First-principles data

With r2SCAN+U, we obtain for monoclinic Li11NiV3O10F5 in C2 a volume of 8 Å^3/atom.

Calculations on monoclinic ordered Ge0.5Si0.5As in Cm with r2SCAN+rVV10 yield a volume of 23 Å^3/atom.

With r2SCAN+rVV10, we obtain for rhombohedral Sc3BeB5 in R32 a volume of 11 Å^3/atom.

Calculations on tetragonal ordered Hf0.5Ti0.5TaRe2 in P4/mmm with r²SCAN yield a volume of 16 Å^3/atom.

Calculations on cubic Be4SiP4 in P-43m with r²SCAN yield a volume of 15 Å^3/atom.

Calculations on TiTa3V2C in Fd-3m with r²SCAN yield a volume of 15 Å^3/atom.

Calculations on La4Se4I in I4/m with r2SCAN+rVV10 yield a volume of 32 Å^3/atom.

In experiments on Li2MgSiO4 (P21/c), the volume is 10.51 Å³/atom (diffraction). With r²SCAN, we obtain for Li2MgSiO4 in I-4 a volume of 10 Å^3/atom.

Calculations on Zn4MoO5 in P42/mmc with r2SCAN+U yield a volume of 12 Å^3/atom.

With r2SCAN+rVV10, we obtain for Sb2Se5 in Cc a volume of 32 Å^3/atom.

Calculations on triclinic ordered Sn2SiTe0.25Se1.25S2.5 in P1 with r2SCAN+rVV10 yield a volume of 26 Å^3/atom.

Calculations on orthorhombic ordered CaGe0.5Si0.5 in Amm2 with r²SCAN yield a volume of 24 Å^3/atom.

Calculations on cubic CsCuWO4 in F-43m with r2SCAN+U yield a volume of 23 Å^3/atom.

Calculations on rhombohedral TiNbO2 in R-3m with r2SCAN+U yield a volume of 12 Å^3/atom.

Calculations on tetragonal CuHg2AlTe4 in I-42m with HSE yield a volume of 31 Å^3/atom.

With r²SCAN, we obtain for hexagonal ErHgGa in P6_3mc a volume of 22 Å^3/atom.